[DFT-PBEsol] cubic lanthanum aluminate (Pm-3m), in the LaTiO3 lattice: computed band gap = 3.24 eV; vs experiment: unstrained LaAlO3 (amorphous): band gap = 5.6 eV
[DFT-HSE06] orthorhombic Ca3LaSe4 (Cmmm): computed band gap = 0.00 eV
[DFT (LDA)] monoclinic TiVPtS6 (Cm), -3% (010) biaxial strain, out-of-plane dimension fixed: computed band gap = 0.00 eV
[DFT-HSE06] AlB2-type TiB2 (P6/mmm), +2.25% shear strain between [1-100] and [11-20]: computed band gap = 0.00 eV; vs experiment: unstrained TiB2 (P6/mmm): band gap = 0 eV (a metal, no gap)
[r2SCAN+SOC] orthorhombic Ti2Ru7 (Fmmm), +1.5% axial strain in the [001] direction: computed band gap = 0.00 eV
[HSE06+D3] 1T-HfSe2 (P-3m1), +4.5% uniaxial strain along [1-100], other dimensions held: computed band gap = 1.26 eV; vs experiment: unstrained HfSe2 (1T octahedral layered, P-3m1): band gap = 1.13 eV
[N12-SX] monoclinic In2GaP2As (Cm): computed band gap = 1.35 eV
[DFT-HSE06] trigonal MgPbSnTe3 (P3m1): computed band gap = 0.40 eV
[RS-DDH] triclinic H2AlCl5 (P1): computed band gap = 8.97 eV
[N12-SX] rhombohedral Sr2TiBiO6 (R-3): computed band gap = 0.00 eV
[DFT-HSE06] monoclinic Ca2CPNIBr (Pm): computed band gap = 3.61 eV
[HSE06+D3(BJ)] β-vanadium pentoxide, +2% (001) biaxial strain, out-of-plane dimension fixed: computed band gap = 2.72 eV; vs experiment: V2O5 (phase not stated): optical gap = 2.2 eV (undoped)
[DFT-PBEsol] wurtzite MgS (P63mc): computed band gap = 3.31 eV
[r2SCAN+D3(BJ)] rhombohedral Sb3Te4 (R-3m), at 1.5 GPa: computed band gap = 0.00 eV
[GW (G0W0@PBEsol)] BeO (P42/mnm), -0.5% biaxial strain in the (001) plane: computed band gap = 10.02 eV; vs experiment: unstrained BeO (wurtzite, P63mc): band gap = 10.6 eV
[ωB97X] triclinic IAtCl2 (P-1), at 1.5 GPa: computed band gap = 5.22 eV